Calculated properties

With r2SCAN meta-GGA, we obtain for Cu2Mg3O4Cl2 (I4/mmm) a density of 3.75 g/cm³, an energy above competing phases of 340 meV/atom and a cohesive energy of 4.07 eV/atom.

With r²SCAN+rVV10, we obtain for hexagonal TaMoTe₂Se₂ (P6̄m2, no. 187) a largest atomic moment of 0.38 μB, a magnetisation of 0.06 T, a size of the spin polarisation at Fermi level of 38 % and a lead of parallel spins over the best other order of 0.0 meV per magnetic atom.

Calculations on tetragonal SrCu₂Sb₂ (P4/nmm, no. 129) with GGA-PBE yield a density of 6.63 g/cm³, an energy above competing phases of -11 meV/atom, a cohesive energy of 3.25 eV/atom and a states at Fermi level of 0.33 per eV per atom.

Calculations on tetragonal Rb₂NiMnCl₆ (P4/mmm, no. 123) with r²SCAN+U fit to orders, Monte Carlo yield a Néel temperature by the fit to orders of 213 K.

Calculations on orthorhombic RbBaCl₃ (Pnma, no. 62) with GGA-PBE yield a magnetic moment of 0.0 μB/atom.

With optB86b-vdW, we obtain for rhombohedral LiSbO₃ (R3̄, no. 148) a formation energy of -1.8 eV/atom.

With r2SCAN meta-GGA, we obtain for rhombohedral CaCo₂SbO₆ (R3, no. 146) a density of 5.56 g/cm³, an energy above competing phases of 129 meV/atom and a cohesive energy of 4.88 eV/atom.

Calculations on NaTi2VO6 (C2/m) with r²SCAN+U yield a formation energy of -2.9 eV/atom.

With GGA-PBE, we obtain for cubic Mg₄Mo₃O₁₃ (P4̄3m, no. 215) a magnetic moment of 0.0 μB/atom.

When Ba2MnReO6 (Fm-3m) is measured, the saturation moment per atom is 0.391 μB. Calculations on rhombohedral Ba₂MnReO₆ (R3̄m, no. 166) with r2SCAN meta-GGA yield a magnetic moment of 0.2 μB/atom.

With r2SCAN meta-GGA, we obtain for cubic Cs₂CeF₆ (Fm3̄m, no. 225) a density of 4.15 g/cm³, an energy above competing phases of 60 meV/atom and a cohesive energy of 4.73 eV/atom.

Calculations on tetragonal CuGaBr₄ (P4̄2c, no. 112) with r²SCAN+rVV10 yield a volume of 28 Å³/atom.

Calculations on cubic ordered Cs₀.₂₅Rb₀.₇₅Cl (Im3̄m, no. 229) with PBE0 yield a calculated least direct gap of 6.90 eV and a density of 3.38 g/cm³.

With r2SCAN meta-GGA, we obtain for orthorhombic Ba₂CdS₃ (Pnma, no. 62) a magnetic moment of 0.0 μB/atom.

Calculations on rhombohedral LaFeO3 (R-3c) (transition: Néel) with r²SCAN fit to orders, mean field yield a mean-field Néel temperature by the fit to orders of 1155 K.

With r²SCANh, we obtain for rhombohedral CsLi₂As (R3̄m, no. 166) a formation energy of -0.7 eV/atom.